{"formula": "wurtzite indium antimonide", "measured": "InSb (F-43m): Poisson's ratio = 0.298 (isotropic average of measured elastic constants), longitudinal speed of sound = 3.59 km/s (293 K), transverse speed of sound = 1.91 km/s (293 K); InSb (zincblende, F-43m): microindentation hardness = 217 kgf/mm² (polycrystal), Debye temperature = 203 K (300 K)", "xc": "GGA-PBE", "single-crystal elastic constant C44 [GPa]": 15.65, "ν_H": 0.279, "empirical Vickers hardness estimate [GPa]": 2.870, "v_L (polycrystal) [km/s]": 3.396, "S-wave velocity of the polycrystalline material [km/s]": 1.879, "θ_D from elastic constants [K]": 187.9}